Computed values

FeNi2B (space group Pnma), +0.5% biaxial strain in the (001) plane; PBEsol; longest distance from Ni to its first shell of neighbours: 2.016 Å; strain normal to the (001) plane: -0.474 %
ZrWSe2Te2 (space group #164); r2SCAN; density of states within about 0.2 eV of the Fermi level: 0.437 states/eV per atom
NaCuIn2Se4 (space group Ama2); PBEsol+D3(BJ); formation energy: -0.44 eV/atom
InYSe2 (space group #67); SevenNet-0 (machine-learned potential); formation energy: -1.18 eV/atom
15R-zinc sulfide; PBEsol; computed smallest direct gap: 2.115 eV [lab value: ZnS (β, F-43m): band gap = 3.6 eV (0 K)]
AgNCO (space group #63), under 8 GPa; N12-SX; computed band gap: 2.39 eV [lab value: AgNCO (Cmcm) at ambient pressure: optical gap = 4.0 eV (optical)]
scandium phosphide (ScP) (space group #194), hexagonal wurtzite as starting point; HSE06 (remark: doubtful: it includes the strain energy of another functional's geometry); energy relative to the NiAs type structure: 121.7 meV/atom
ReSTe (space group #216), [110] axis strained uniaxially by +1.5%; PBEsol; volume: 21.2 Å³/atom [lab value: unstrained ReSTe (F-43m): volume = 21.19 Å³/atom (diffraction)]
Ga2Al5P7 (space group #160), [11-20] axis strained uniaxially by +2%; HSE06; lattice constant a: 3.865 Å; lattice constant c: 66.02 Å; density: 2.828 g/cm³; mean distance to the nearest neighbour: 2.366 Å; shortest distance from P to its first shell of neighbours: 2.365 Å; longest distance from P to its first shell of neighbours: 2.384 Å
cinnabar-type cadmium telluride; PBEsol (remark: doubtful: the gap is so narrow that the bands may be crossed or inverted); computed band gap: 0.12 eV [lab value: CdTe (phase not stated): band gap = 1.5 eV (bulk crystal)]
MnNi5 (space group #189), (0001) in-plane biaxial strain of -2.25%, no out-of-plane cell relaxation; HSE06; magnetic moment: 1.29 μB/atom
trigonal selenium, [11-20] axis strained uniaxially by +1.5%; MACE-MPA-0+D3(BJ) (machine-learned potential); energy relative to the unstrained cell: 0.255 meV/atom; uniaxial stress, positive in tension: 0.185 GPa
Mg2YSbO6 (space group #146), under +1.2% shear between [0001] and [1-100]; r2SCAN; energy relative to the unstrained cell: 0.472 meV/atom; shear stress: 1.057 GPa
Na2TaBiS6 (space group #148); r2SCAN; density of states within about 0.2 eV of the Fermi level: 0.487 states/eV per atom
NaSrHfNbO6 (space group #131); r2SCAN; energy relative to the F-43m order: 6.092 meV/atom
FeRuPtAu5 (space group #25); r2SCAN; bulk modulus: 172 GPa
β-zinc pyrovanadate, (001) in-plane biaxial strain of -4.5%, no out-of-plane cell relaxation; PBEsol (remark: doubtful: it relaxed to a cell whose proportions differ from the given one's by over 8%); hole mass (harmonic mean over directions): 2.258 m_e; energy relative to the unstrained cell: 46.08 meV/atom; mean in-plane stress, positive in tension: -14.71 GPa
Bi2OS2 (space group #129), (001) in-plane biaxial strain of -2.25%, no out-of-plane cell relaxation; HSE06+D3; computed band gap: 1.29 eV [lab value: Bi2OS2 (P4/nmm): optical gap = 0.99 eV (from a Tauc plot that assumes a direct transition, at an unstated temperature, by diffuse reflectance, on a powder)]
Mo2RhCu5 (space group Amm2); PBEsol; computed band gap: 0.00 eV
Sc2IrAgAl4 (space group #38); mBEEF; density of states within about 0.2 eV of the Fermi level: 0.411 states/eV per atom
Cd2SnPbAs2Sb2 (space group P1); SCAN; density of states within about 0.2 eV of the Fermi level: 0.052 states/eV per atom
Sc2S2Te (space group Immm), +3% biaxial strain in the (001) plane, other dimensions held; HSE06; electron effective mass: 0.76 m_e
Ge2H12B2N2 (space group #14); GW (G₀W₀@r2SCAN); computed band gap: 6.57 eV
Y4SnPTe2 (space group #74); LDA; volume: 26.1 Å³/atom
Ba3Hf2Se7 (space group #139); TASK; computed band gap: 1.14 eV
PbHg2ZnS4 (space group #160); PBEsol0; computed smallest direct gap: 1.919 eV
Mn4P3 (space group C2/m), on the lattice of Mn4As3; HSE06; magnetic moment: 2.01 μB/atom
Cd2ZnSSe2 (space group #36), [100] axis strained uniaxially by -2.4%; mBJ; electron effective mass: 0.20 m_e
Cu3Mo13 (space group #38); PBEsol; density of states within about 0.4 eV of the Fermi level: 0.815 states/eV per atom
SiSb4Te7 (space group P-3m1); optB88-vdW; formation energy: -0.08 eV/atom
V5Mo (space group P-3m1); r2SCAN; volume: 13.6 Å³/atom
FeCuAl (space group #129), ++−− spin pattern; HSE06; computed band gap: 0.00 eV